First-principles data

1. CuBe3S4 in I-42m, (102) facet: DFT-r2SCAN (remark: on (102), with the saddle 0.38 eV below the gas) r2SCAN activation energy for H2O dissociation from the gas phase 0.00 eV
2. calcium gallate in Fd-3m: a hybrid's calculation of manganese's light (HSE06 ΔSCF on r2SCAN+U's structure, scaled to measurement) Mn²⁺ emission energy 2.377 eV
3. CdGaAsS in R3m: HSE06+D3 cell volume per atom 23 Å^3/atom
4. tin ditelluride in I4/mcm, (213) facet: r2SCAN+rVV10 electron work function 4.8 eV
5. ScMo in Pm-3m: DFT-r2SCAN E_f 0.4 eV per atom
6. MgInGaO4 in Imma: DFT-HSE06 net magnetization 0.0 μ_B/atom
7. MgScAlO4 in C2/m: DFT-HSE06 calculated smallest valence-to-conduction band separation at the same k-point 6.09 eV
8. La3ZnAlS7 in P6_3: DFT-HSE06 calculated E_g 3.3 eV
9. α-magnesium sesquicarbide: G0W0 with the Bethe-Salpeter equation (from r2SCAN) (remark: estimated for the indirect exciton, with the direct one at 3.56 eV) calculated G0W0+BSE optical gap 2.48 eV
10. cubic BaTiO3 in Pm-3m: r2SCAN+rVV10 E_f -3.5 eV per atom; vs lab value: BaTiO3 (P4mm): formation enthalpy -1659.8 kJ/mol (298 K)
11. Pr2Ni7P4 in Pmn21, (010) surface, no spin: DFT-r2SCAN electron work function 3.5 eV
12. Ti4Ni4Si7 in I4/mmm, (321) facet, spin-unpolarized: DFT-r2SCAN γ_surf 2.1 J/m²
13. V2Mo2O11 in P21/m, (10-1) surface: r2SCAN+U γ_surf 0.2 J/m²
14. AgZnGaTe3 in C222_1: DFT-HSE06 net magnetization 0.0 μ_B/atom
15. Fe2Ni5Ga in P4/mmm: DFT-r2SCAN calculated E_g 0.0 eV
16. Hf5Sb3 in Pnma: DFT-PBEsol E_f -0.5 eV per atom
17. NdSBr in P21/c: r2SCAN+rVV10 E_f -2.3 eV per atom
18. Pb2PtO6 in Pnnm: DFT-r2SCAN bulk modulus B 105 GPa
19. LuMoO4 in P2/c, (010) facet, on: cation: r2SCAN+rVV10 adsorption energy of CO at a cation site -0.51 eV, adsorption energy of H2O at a cation site -1.15 eV, E_ads(CO) − E_ads(H2O) on a metal or metalloid ion 0.64 eV
20. yavapaiite-type BaZr(PO4)2: an estimate of Ce³⁺'s light (PBEsol ΔSCF and a learned potential's force constants) Ce(III) luminescence Stokes shift (est.) 0.14 eV, predicted full width at half maximum of each of the two Ce³⁺ emission sub-bands at 300 K 149 meV
21. Sr2Pt(OH)8 in P2_1/c: DFT-HSE06 E_f -1.5 eV per atom
22. DyBi3O6 in R-3: DFT-HSE06 (remark: 4f levels left out) calculated smallest valence-to-conduction band separation at the same k-point 3.62 eV
23. BaSn2S3 in P2_1/m, N_{i}: the study of a defect (r2SCAN+rVV10, against HSE06's band edges) energy of formation of the defect with the Fermi energy at the gap centre, in the growth limit that favours it 2.37 eV, ΔE_f of the interstitial (E_F at mid-gap, μ of the pure element) 1.34 eV
24. Zr6Ni7Al16 in Fm-3m, (110) surface, no spin: DFT-r2SCAN γ_surf 1.9 J/m²
25. Sr3AsN in Pm-3m: DFT-r2SCAN cell volume per atom 26 Å^3/atom
26. CsCl-type YMg: r2SCAN+rVV10 E_f -0.1 eV per atom; vs lab value: formation enthalpy -25.2 kJ/mol (powder)
27. Li32Ta31SiO64 in Cm: DFT-r2SCAN D_calc 9.41 g/cm³, formation energy ΔE_cp relative to the most competing phases 43 meV atom⁻¹, cohesive energy (E_coh) 6.33 eV per atom
28. Ba2PBr in R-3m: r2SCAN+rVV10 E_f -1.9 eV per atom
29. CuIn2S3I in Cm, (010) facet: DFT-r2SCAN ionization potential (IP) 5.5 eV
30. NaInO2 in R-3m: r2SCAN+rVV10 net magnetization 0.0 μ_B/atom
31. Ta6Fe7 in R-3m, (10-14) facet: DFT-r2SCAN electron work function 4.0 eV
32. B3 magnesia: r2SCAN+rVV10 bulk modulus B 127 GPa; vs lab value: MgO (Fm-3m): bulk modulus 167 GPa (room temperature or extrapolated to static limit)